DFT results

At the GAM level, a neutral missing tantalum atom (v_Ta) (8-fold site) in Ta5Si3N [P63/mcm, no. 193] (36-atom cell) shows a density of electronic states g(E) within roughly 0.4 eV on either side of the Fermi level of 0.394 states/eV per atom.
At the TPSS level, a neutral Ta vacancy in TaNbWMo [F-43m] (32-atom cell, from the pure elements) (remark: doubtful: it includes the strain energy of another functional's geometry) shows a formation energy of 5.29 eV.
At the DFT (PBEsol) level, a neutral Ti vacancy in Mg6YTi [P4/mmm] (32-atom cell) shows a density of electronic states g(E) within roughly 0.4 eV on either side of the Fermi level of 0.802 states/eV per atom, a spin polarization near EF of 2.55 %, a M_tot per cell of 6.576 μB and a largest atomic spin magnetic moment of 1.476 μB.
At the hybrid DFT (HSE06) level, vanadium-site molybdenum (Mo_V) (site 3 of 3) in In2V3HfC2 [P3m1, no. 156] (1 in 12) shows a substitution energy of 0.65 eV.
According to r2SCAN+D3(BJ), W4TaS8Se2 [P1, no. 1] (remark: doubtful: the average over energy may be far from the value at the Fermi level itself, and can even change the other way) has a density of electronic states g(E) within roughly 0.4 eV on either side of the Fermi level of 0.225 states/eV per atom.
At the DFT (PBEsol) level, a neutral Se vacancy (site 1 of 2) in a sheet of NbSe2I2 (30-atom cell) (remark: doubtful) shows an ionization energy of 5.08 eV.
According to DFT (r2SCAN), a neutral Zn-on-Sn antisite in ZnSnSi2O7 [C2/c] (44-atom cell, from the pure elements) has a formation energy of 4.99 eV.
At the EAM (force field) level, Ni6PtCo4Fe [Immm, no. 71] shows a S-wave velocity of the polycrystalline material of 2.550 km s⁻¹ and a Debye temperature from elastic wave velocities of 381.1 K.
According to hybrid DFT (HSE06), the (100) surface plane of AuPdSrSi2 [I-4m2, no. 119] (4.3 Å film) (remark: doubtful) has a vacuum work function of 3.70 eV.
According to PET-OMat-S (machine-learned potential), PtCo2Rh3Al6 [Cmmm] has an average volume per atom of 13.1 Å3/atom.
According to BLYP, a (001) thin film of Sc2Ti2CBi2 (about 15 Å thick (on the ordered crystal's own axes)) has a vacuum work function of 2.45 eV.
According to hybrid DFT (HSE06), MoTa7Si4 [Immm, no. 71] (close pair) (remark: doubtful: it includes the strain energy of another functional's geometry) has an E_int of the pair (< 0 for attraction) of 0.157 eV.
According to hybrid DFT (HSE06), tellurium-site chlorine (Cl_Te) (site 3 of 3) in AlAg2Te3 [Cc, no. 9] (1 in 18) (remark: doubtful: it includes the strain energy of another functional's geometry) has a substitution energy of -1.62 eV.
According to hybrid DFT (HSE06), SnLa3O [R-3m, no. 166] has a density of electronic states g(E) within roughly 0.4 eV on either side of the Fermi level of 0.740 states/eV per atom.
According to mBEEF, copper-site tin (Sn_Cu) in CuC2N3 [Cmcm, no. 63] (1 in 6) (remark: doubtful: the moment doesn't fit the electron count, so bands are partly filled on this k-mesh) has a M_tot per cell of 0.625 μB and a largest atomic spin magnetic moment of 0.215 μB.
According to hybrid DFT (HSE06), the (10-10) surface plane of CrLiRb2Br6 [P-3m1, no. 164] (6.3 Å film) has an electron affinity of 3.35 eV.
According to DFT (PBEsol), CuAl2-type NiTa2 [I4/mcm, no. 140] has an average volume per atom of 15.2 Å3/atom. Experiment gives it a volume of 15.55 Å³/atom (diffraction).
At the DFT (r2SCAN) level, a (11-20) thin film of SnAuPdSb (about 8 Å thick, with In for the outermost Sn) shows a density of electronic states g(E) within roughly 0.2 eV on either side of the Fermi level of 0.454 states/eV per atom.
According to SevenNet-0 (machine-learned potential), the (11-20) surface plane of Zn3CdSe2Te2 [P3m1, no. 156] (8.4 Å film) has a surface energy σ of 0.13 J m⁻².
According to hybrid DFT (HSE06), the (100) surface plane of Ni2CoMoSi5 [I-4m2, no. 119] (3.8 Å film) has a calculated VBM–CBM gap of 0.00 eV.
At the hybrid DFT (HSE06) level, a neutral missing sodium atom (v_Na) in MnNaO4 [P21/c, no. 14] (24-atom cell) (remark: doubtful) shows a calculated largest energy gap near the Fermi level of 1.510 eV.
According to SevenNet-l3i5 (machine-learned potential), the (010) surface plane of BiOsSe [P21/c, no. 14] (9.6 Å film) has a surface energy σ of 0.70 J m⁻².
According to DFT (PBEsol), neutral interstitial nitrogen (N_i) in Mg2SrN2 [P4mm, no. 99] (30-atom cell, from the pure elements) has a formation energy of 0.56 eV.
At the DFT (PBEsol) level, a (001) thin film of Ir3FeRu (about 10 Å thick (on the ordered crystal's own axes)) shows a magnetization M of 0.32 Bohr magnetons per atom.